1. Sn$_{4}$S$_{3}$Se$_{3}$Te$_{2}$ in No. 6: r²SCAN (remark: doubtful: it includes the strain energy of another functional's geometry) energy of formation -0.33 eV/atom
2. Cs3KSc2In2O8 in C2/m: SevenNet-l3i5 (machine-learned potential) volume 16.5 Å³/atom
3. Rb$_{4}$AuI$_{2}$Cl in No. 10, Cl-site S (S$_{Cl}$), site fraction 1/4: revM11 calculated gap between filled and empty levels 6.617 eV, net spin moment of the cell 1 μB
4. Ca$_{4}$Au$_{3}$Bi in No. 166: PBEsol bulk modulus 48 GPa
5. MnRhSi in Pnma, Ir substituting for Rh, 1 in 8: PBEsol density of states within about 0.4 eV of the Fermi level 0.582 states/eV per atom, spin polarisation near the Fermi level -26.12 %, net spin moment of the cell 26.64 μB, largest spin moment on one atom 3.255 μB
6. MgTaRuIr in No. 216: PET-OMAD-S (machine-learned potential) (remark: without LO-TO splitting) top optical phonon 330 cm-1
7. A15 Ta3Au in Pm-3n, Ag substituting for Ta, 1 in 24: PBEsol (remark: doubtful: the average over energy may be far from the value at the Fermi level itself, and can even change the other way) density of states within about 0.4 eV of the Fermi level 0.963 states/eV per atom
8. Tl$_{8}$S$_{2}$TeSe in No. 2: PBEsol transverse speed of sound in a polycrystal 1.059 km/s, elastic Debye temperature 112.3 K
9. Cs$_{2}$InCrCl$_{6}$ in No. 225: PBEsol+U (remark: not the ground state) net moment 0.30 μB/atom
10. Na$_{2}$Li$_{2}$NpO$_{5}$ in No. 8: MS1 largest spin moment on one atom 1.099 μB
11. scheelite-type barium tungstate in No. 88, Ba-site Ca (Ca$_{Ba}$), site fraction 1/4: r²SCAN substitution energy 0.60 eV
12. TiNb$_{2}$Mo$_{4}$Ag in No. 12: MS-B86bl (remark: doubtful: the average over energy may be far from the value at the Fermi level itself, and can even change the other way) density of states within about 0.4 eV of the Fermi level 1.000 states/eV per atom
13. Sr$_{2}$SnO$_{4}$ (strontium orthostannate) in No. 138: rev-vdW-DF2 calculated widest gap near the Fermi level 2.956 eV, calculated gap between filled and empty levels 2.956 eV; vs measured: Sr2SnO4 (Cmce): optical gap = 4.6 eV (roughly, at an unstated temperature, by optical absorption)
14. tetragonal germanium phosphide, (110) face, film 10.0 angstroms in thickness: HISS (remark: doubtful: it includes the strain energy of another functional's geometry) surface energy 0.57 J/m2
15. Mn$_{2}$IrAl in No. 216, (110) face, film 4.1 angstroms in thickness: r²SCAN+rVV10 surface energy 1.96 J/m2
16. Sn$_{4}$SbAs$_{2}$ in No. 121, (101) face, film 15.7 angstroms in thickness: r²SCAN+D3(BJ) density of states within about 0.2 eV of the Fermi level 0.360 states/eV per atom
17. TaCu$_{2}$Al in No. 99, (110) face, film 4.0 angstroms in thickness: SevenNet-l3i5 (machine-learned potential) surface energy 1.67 J/m2
18. Ca$_{2}$Pd$_{4}$Ga$_{3}$Si in No. 115, Pd-site Pt (Pt$_{Pd}$) (site 1 of 3), dopant: Pt, 12.5%: TM density of states within about 0.4 eV of the Fermi level 0.462 states/eV per atom
19. HfTi$_{2}$Al$_{2}$ in No. 127: MACE-MPA-0 (machine-learned potential) shear modulus (Hill average) 79.69 GPa, Young's modulus (Hill average) 201.2 GPa, elastic constant C11 252.4 GPa, elastic constant C12 96.60 GPa, elastic constant C13 100.0 GPa, elastic constant C33 184.9 GPa
20. Mg$_{5}$RhAg in No. 123, neutral Mg vacancy defect (Vac$_{Mg}$) (11-fold site), vs. pure elements, 28 atoms/cell: MACE-MPA-0 (machine-learned potential) defect formation energy 0.61 eV
21. Pt$_{4}$CuAl$_{7}$ in No. 160: BEEF-vdW density of states within about 0.4 eV of the Fermi level 0.388 states/eV per atom
22. TiAgAl$_{3}$ in No. 160, neutral Al interstitial (Al$_{i}$), periodic cell with 35 atoms: r²SCAN largest shift of a host atom 0.839 Å
23. Ti3AuAl2 in P4/mmm, neutral Ti-on-Au antisite, 24-atom cell, from the pure elements: PET-MAD-S 1.6 (machine-learned potential) defect formation energy 0.70 eV
24. Ru6TaMo5Ni4 in Fmm2: N12 (remark: doubtful: it includes the strain energy of another functional's geometry) energy of formation 0.04 eV/atom